Q: What does DFT (r2SCAN) give for Sr2FePt4Ge3 (space group P-4m2)?
A: The formation energy per atom is -0.75 eV atom⁻¹.

Task: estimate the r2SCAN+rVV10 result for Cs<sub>3</sub>LaNd<sub>2</sub>Se<sub>6</sub> (space group C2/m, #12) (remark: 4f levels left out).
Answer: energy above the convex hull 2 meV atom⁻¹ and ρ<sub>calc</sub> 5.19 g/cc

Task: estimate the DFT (r2SCAN) result for ScPd<sub>6</sub>Au<sub>5</sub> (space group Immm, #71).
Answer: DOS at the Fermi level (SOC included) 0.29 per eV per atom

Q: What does DFT (r2SCAN) give for SrAg3Ge (space group I4mm)?
A: The interband ε<sub>2</sub> averaged over 800–2500 nm is 21.

Q: What does DFT (r2SCAN) give for Sr<sub>2</sub>PtGa<sub>4</sub>Sn<sub>2</sub> (space group I4/mmm, #139)?
A: The reflectivity at 450 nm is 61 %, the reflectivity at 550 nm is 56 %, the reflectivity at 633 nm is 59 % and the reflectivity at 650 nm is 60 %.

Task: estimate the DFT (r2SCAN) result for Zn5In (space group Cmmm).
Answer: intraband plasma frequency 11.57 eV, rms electron group velocity at E<sub>F</sub> 16.9 ×10⁵ m/s, bulk resistivity × electron mean free path 6.35 ×10⁻¹⁶ Ω m², minimum plasma frequency 11.29 eV, maximum Drude plasma frequency 11.72 eV and resistivity scaling figure of merit ρλ for the best axis 6.19 ×10⁻¹⁶ Ω m²

Q: What does DFT (r2SCAN) give for La<sub>2</sub>AlSi (space group Pmc2<sub>1</sub>, #26)?
A: The ρλ along the worst axis is 91.4 ×10⁻¹⁶ Ω m².

Task: estimate the DFT (r2SCAN) result for SrPdSn (space group C2/m).
Answer: N(E<sub>F</sub>) 0.48 per eV per atom

Task: estimate the DFT (r2SCAN) result for TlZnBe<sub>3</sub>F<sub>9</sub> (space group P-6c2, #188).
Answer: n(Tl 6s) per atom summed over filled states 1.9, barycentre of the filled part of the Tl 6s band referenced to the valence band edge E<sub>v</sub> -1.17 eV, n(Tl 6p) per atom summed over filled states 0.3, barycentre of the filled part of the Tl 6p band referenced to the valence band edge E<sub>v</sub> -2.99 eV, n(Zn 3d) per atom summed over filled states 10 and barycentre of the filled part of the Zn 3d band referenced to the valence band edge E<sub>v</sub> -2.73 eV

Q: What does r2SCAN+rVV10 shifted to the HSE06 gap give for C<sub>10</sub>H<sub>20</sub>Cl<sub>2</sub>N<sub>4</sub>Pd (space group P2<sub>1</sub>/c, #14)?
A: The index of refraction at 12° to the a-axis for a wavelength of 589 nm is 1.65, the refractive index (589 nm, 40° from c) is 1.78 and the n<sub>b</sub>(589 nm) is 1.84.

Task: estimate the DFT (r2SCAN) result for Y<sub>3</sub>PdGa<sub>12</sub> (space group P4/mmm, #123).
Answer: avg. Bader charge (Y) 1.50 e, avg. Bader charge (Pd) -0.62 e and avg. Bader charge (Ga) -0.32 e

Q: What does DFT (r2SCAN) give for SrPt2In2 (space group I4/mmm)?
A: The n(Pt 5d) per atom summed over filled states is 9.2, the DOS-weighted average of E − E<sub>F</sub> over occupied Pt 5d states is -3.20 eV, the n(In 5s) per atom summed over filled states is 1.2, the DOS-weighted average of E − E<sub>F</sub> over occupied In 5s states is -5.91 eV, the n(In 5p) per atom summed over filled states is 2.1 and the DOS-weighted average of E − E<sub>F</sub> over occupied In 5p states is -3.52 eV.

Q: What does r2SCAN+rVV10 give for InI<sub>2</sub>F (space group Immm, #71)?
A: The electron effective mass along c is 0.36 m₀, the electron effective mass along a is 0.42 m₀ and the electron effective mass along the b axis is 0.72 m₀.

Q: What does r2SCAN+rVV10 give for C5H12N2O3 (space group P2/c)?
A: The mean atomic volume is 8.0 Å³/atom.
When C5H12N2O3 (P2/c) is measured, the volume is 8.53 Å³/atom (100 K, diffraction).

Q: What does DFT (r2SCAN) give for TiTa<sub>2</sub>Nb<sub>2</sub>B<sub>6</sub> (space group Cmmm, #65)?
A: The elastic stiffness constant C<sub>44</sub> is 241 GPa, the elastic stiffness constant C<sub>55</sub> is 263 GPa and the elastic stiffness constant C<sub>66</sub> is 223 GPa.

Q: What does r2SCAN+rVV10 give for TlGdSiSe<sub>4</sub> (space group P2<sub>1</sub>, #4)?
A: The electric field gradient V<sub>zz</sub> at Si is -0.85 ×10²¹ V/m² and the EFG asymmetry parameter η at the Si site is 0.63.

Task: estimate the DFT (r2SCAN) result for ZrPt<sub>2</sub>In<sub>7</sub> (space group I4/mmm, #139).
Answer: lightness (L*) 81, CIELAB a* -3, b* 2 and C* value in CIELAB color space 4

Q: What does DFT (r2SCAN) give for MnFe<sub>3</sub>Ga<sub>2</sub> (space group C2/c, #15)?
A: The intraband plasma frequency is 4.60 eV, the rms electron group velocity at E<sub>F</sub> is 5.21 ×10⁵ m/s, the bulk resistivity × electron mean free path is 14.7 ×10⁻¹⁶ Ω m², the minimum plasma frequency is 4.22 eV, the maximum Drude plasma frequency is 4.95 eV and the resistivity scaling figure of merit ρλ for the best axis is 12.9 ×10⁻¹⁶ Ω m².

Q: What does DFT (r2SCAN) give for LiCl·H<sub>2</sub>O (space group Cmcm, #63)?
A: The n(O 2p) per atom summed over filled states is 5.1, the barycentre of the filled part of the O 2p band referenced to the valence band edge E<sub>v</sub> is -4.05 eV, the n(H 1s) per atom summed over filled states is 0.4, the barycentre of the filled part of the H 1s band referenced to the valence band edge E<sub>v</sub> is -6.54 eV, the n(Cl 3p) per atom summed over filled states is 5.7 and the barycentre of the filled part of the Cl 3p band referenced to the valence band edge E<sub>v</sub> is -0.72 eV.

Task: estimate the DFT (r2SCAN) result for YRhSn<sub>2</sub> (space group Cmcm, #63).
Answer: ρλ along the worst axis 23.0 ×10⁻¹⁶ Ω m²

Task: estimate the r2SCAN+rVV10 result for Eu<sub>2</sub>IBr<sub>3</sub> (space group P6<sub>3</sub>mc, #186).
Answer: effective DOS N<sub>v</sub> (T = 300 K) 2.2e+21 cm^-3 and spacing between the uppermost valence band and the next one of like spin 0.00 eV

Q: What does DFT (r2SCAN) give for HfZr<sub>3</sub>Mn<sub>8</sub> (space group R3m, #160)?
A: The n(Hf 5d) per atom summed over filled states is 3.2, the DOS-weighted average of E − E<sub>F</sub> over occupied Hf 5d states is -1.84 eV, the n(Zr 4d) per atom summed over filled states is 3.3, the DOS-weighted average of E − E<sub>F</sub> over occupied Zr 4d states is -1.73 eV, the n(Mn 3d) per atom summed over filled states is 5.7 and the DOS-weighted average of E − E<sub>F</sub> over occupied Mn 3d states is -2.76 eV.

Task: estimate the r2SCAN+rVV10 result for KNa<sub>2</sub>ScBr<sub>6</sub> (space group R3, #146).
Answer: effective mass of holes in the a–b plane 20 m₀ and effective mass of holes in the c direction 9.7 m₀

Task: estimate the r2SCAN+rVV10 result for La2AgSb (space group P4/mmm).
Answer: interband ε<sub>2</sub> averaged over 800–2500 nm 29

Q: What does r2SCAN+rVV10 give for Nb2SeS3 (space group R-3m)?
A: The elastic stiffness constant C<sub>11</sub> is 154 GPa, the elastic stiffness constant C<sub>12</sub> is 36.0 GPa, the elastic stiffness constant C<sub>13</sub> is 10.6 GPa, the elastic stiffness constant C<sub>33</sub> is 49.6 GPa, the elastic stiffness constant C<sub>44</sub> is 7.4 GPa and the elastic stiffness constant C<sub>14</sub> is -0.1 GPa.

Q: What does DFT (r2SCAN) give for GeSi (space group P-6m2, #187)?
A: The electron band mass is 0.38 m₀.

Q: What does DFT (r2SCAN) give for LaCuHf<sub>2</sub>N<sub>4</sub> (space group Cmcm, #63)?
A: The electron effective mass along a is 0.42 m₀, the electron effective mass along the b axis is 1.3 m₀ and the electron effective mass along c is 2.6 m₀.

Q: What does r2SCAN+rVV10 give for C<sub>26</sub>H<sub>36</sub>NiO<sub>4</sub>P<sub>2</sub> (space group P-1, #2)?
A: The m<sub>e</sub>* (9° from [10−1]) is 2.7 m₀, the m<sub>e</sub>* (3° from [101]) is 3.9 m₀ and the conduction-band effective mass 5° off the ac-plane normal is 20 m₀.

Task: estimate the r2SCAN+U result for ScAlCr<sub>2</sub>O<sub>6</sub> (space group R3, #146).
Answer: n-type DOS effective mass 4.6 m₀, 300 K effective density of conduction-band states N<sub>C</sub> 2.5e+20 cm^-3, separation between the lowest conduction band and the next one of the same spin 0.19 eV, opposite-spin CB edge relative to the overall CB minimum 0.48 eV, m<sub>h</sub> 5.7 m₀ and hole DOS effective mass 12 m₀

Task: estimate the r2SCAN+rVV10 shifted to the HSE06 gap result for C<sub>13</sub>H<sub>10</sub>Br<sub>2</sub>N<sub>2</sub>O (space group C2/c, #15).
Answer: direct absorption edge (α = 1 μm⁻¹) 4.52 eV, calculated absorption edge offset above E<sub>g</sub> 0.20 eV, direct absorption edge (α = 10 μm⁻¹) 4.56 eV, direct optical absorption coefficient α at λ = 589 nm 0.00 per μm and maximum theoretical PV efficiency for a 0.5-micrometer-thick absorber (direct absorption only) 0.0 %

Task: estimate the hybrid DFT (HSE06) result for CuAlI2Br2 (space group C2).
Answer: calculated E<sub>gap</sub> 3.96 eV

Task: estimate the r2SCAN + SOC result for FrAl<sub>5</sub>S<sub>8</sub> (space group C2/m, #12).
Answer: r2SCAN gap with SOC 2.40 eV